First-principles data

theta-aluminium oxide, -0.5% uniaxial strain along [010] by r2SCAN => lowest zone-centre optic mode frequency (negative when imaginary) 196.2 1/cm, mean high-frequency relative permittivity 2.971, direction-averaged n(0) 1.724; vs lab value: unstrained Al2O3 (phase not stated): electronic permittivity 3.1 (square of refractive index), refractive index 1.76 (at 760 nm)
Cs2KZrOCl5 [I4mm] by PBEsol => ΔH$_f$ -2.2 eV atom⁻¹
CuNiGe$_3$O$_8$ [Cm, No. 8], -2.25% biaxial strain in the (100) plane, other dimensions held by r2SCAN (remark: without LO-TO splitting) => ω$_{max}$(Γ) 781 1/cm
Ba$_6$MgZnO$_8$ [R32, No. 155] by r2SCAN => ΔH$_f$ -2.6 eV atom⁻¹
MnPt2Ni2 [C2/m] by r2SCAN (remark: not the ground state) => calculated density 14.03 g/cm^3, mean NN distance 2.607 angstrom, cell length a 8.315 angstrom, unit-cell parameter b 3.787 angstrom, lattice constant c 5.910 angstrom, β (conventional cell) 134.3 degrees
niobia [Fdd2, No. 43] by AM05 => calculated E$_g$^dir 4.050 eV; vs lab value: Nb2O5 (orthorhombic T-phase, Pbam): band gap 3.42 eV (powder, UV-vis spectroscopy)
Ca$_2$HFCl$_2$ [P$\bar{4}$m2, No. 115] by optPBE-vdW => lowest zone-centre optic mode frequency (negative when imaginary) 137.5 1/cm
caesium tellurate [I4/mmm, No. 139] by PBEsol => mean atomic volume 18 Å³/atom
potassium hexafluorotantalate(V) [Fm$\bar{3}$m, No. 225] by r2SCAN => static dielectric constant κ 3
In4Al2P3Sb3 [P3m1], +1.6% uniaxial strain along [11-20], other dimensions held by sX-LDA => calculated band gap E$_g$ 0.0 eV
Ni$_2$GaAl [Fm$\bar{3}$m, No. 225] by r2SCAN => average DOS within approximately ±0.2 eV of the Fermi level 0.410 states/eV per atom, average v$_F$ 7.364 10⁵ m/s, direction-averaged ω$_p$ 7.346 eV, product of resistivity and electron mean free path, averaged over directions 7.202 10⁻¹⁶ Ω m²
BaAu$_2$BAs [I4mm, No. 107], on the lattice of BaIr2BAs by r2SCAN-L => average DOS within approximately ±0.2 eV of the Fermi level 0.488 states/eV per atom
Ti$_3$In [I4/mmm, No. 139], -1% uniaxial strain along [001] by r2SCAN (remark: without LO-TO splitting) => ω$_{max}$(Γ) 268 1/cm
YTi2Ga4 [I4/mmm] by PBEsol => ab-plane electron-phonon resistivity at 300 K 59.34 μΩ·cm, ρ$_{ph}$(300 K) along c 25.37 μΩ·cm, electron-phonon coupling constant λ 0.409, electron mean free path λ (300 K) 4.400 nm
YScAl$_2$N$_4$ [R3m, No. 160] by SevenNet-0 (machine-learned potential) => lowest zone-centre optic mode frequency (negative when imaginary) 78.77 1/cm
GeSi$_4$C$_5$ [I$\bar{4}$m2, No. 119] by HSE06 => calculated E$_g$^dir 2.485 eV
Nb$_2$Ru [I4/mmm, No. 139] by PBEsol => bulk modulus B$_0$ 232 GPa
TiRu$_3$C [Pm$\bar{3}$m, No. 221] by SOGGA => lowest zone-centre optic mode frequency (negative when imaginary) 133.5 1/cm
CsScCdI$_6$ [P312, No. 149] by LDA => lowest zone-centre optic mode frequency (negative when imaginary) 22.36 1/cm
GaAl$_3$P$_2$As$_2$ [Pmm2, No. 25], at 4.5 GPa by r2SCAN50 => calculated band gap E$_g$ 4.1 eV
Cd$_6$MgSe$_3$Te$_4$ [R3m, No. 160] by HSE06 => calculated band gap E$_g$ 1.1 eV
BaMgPd2Cd2 [P-3m1] by r2SCAN-L => average DOS within approximately ±0.2 eV of the Fermi level 0.446 states/eV per atom
CsRb$_2$Au$_3$P$_2$ [R$\bar{3}$m, No. 166] by MS0 => mean atomic volume 30 Å³/atom
KTlS [P3m1, No. 156] by PET-OMat-S (machine-learned potential) => mean atomic volume 34 Å³/atom